DFT results

Q: What does PET-OMAD-S+D3(BJ) (machine-learned potential) give for delta-RbPbI3?
A: The volume is 38.5 Å³/atom.

Q: What does PET-OMAD-S (machine-learned potential) give for InAlAsSb (space group R3m) (-1.5% uniaxial strain along [0001], other dimensions held)?
A: The lowest optical phonon at the zone centre (negative if imaginary) is 40.74 cm⁻¹.

Task: estimate the GGA-PBEsol result for a nanosheet of Ta2NiSe5 (at the lattice parameters of Ta2NiS5).
Answer: mean distance to the nearest neighbour 2.441 Å, height between the outermost atoms 4.508 Å and mean distance from the Se site to its first shell of neighbours 2.511 Å

Experiment gives EuMg2Bi2 (P-3m1) a saturation moment per atom of 1.36 μB (trigonal CaAl2Si2-type, single crystal, 2 K, SQUID magnetometry).
Q: What does GGA-PBEsol give for EuMg2Bi2 (space group #164)?
A: The magnetic moment is 1.40 μB/atom.

Experimentally, ZnS (F-43m) has a volume of 20.51 Å³/atom (diffraction).
Q: What does GGA-PBEsol give for zinc-blende ZnS (space group #216)?
A: The volume is 19.2 Å³/atom.

Task: estimate the GGA-PBEsol result for Fe3NiB4 (space group #31) ((100)-plane biaxial strain: +2.25%).
Answer: calculated band gap 0.00 eV

Q: What does GGA-PBEsol give for Sc2InYN4 (space group #65)?
A: The volume is 12.3 Å³/atom.

Task: estimate the GGA-PBE result for Al3Ag (space group #221).
Answer: density of states within about 0.2 eV of the Fermi level 0.347 states/eV per atom, mean Fermi velocity 12.96 10⁵ m/s, shear modulus (Hill average) 20.66 GPa, Young's modulus (Hill average) 57.15 GPa, elastic constant C11 137.1 GPa and elastic constant C12 53.30 GPa

Task: estimate the GGA-PBEsol result for TiO2 (space group #154) ((0001)-plane biaxial strain: +0.75%).
Answer: energy relative to the unstrained cell 0.370 meV/atom and mean in-plane stress, positive in tension 0.507 GPa

Task: estimate the r²SCAN result for Ga2Al2SiO8 (space group Cm) (-0.75% biaxial strain in the (001) plane).
Answer: calculated band gap 4.23 eV

When unstrained SiO2 (phase not stated) is measured, the band gap is 9.0 eV (indirect).
Task: estimate the AM05 result for SiO2 (space group #15) ((010)-plane biaxial strain: -1.6%).
Answer: calculated band gap 5.83 eV

Q: What does GGA-PBEsol give for BeMgO2 (space group #156)?
A: The electron effective mass is 0.53 m_e.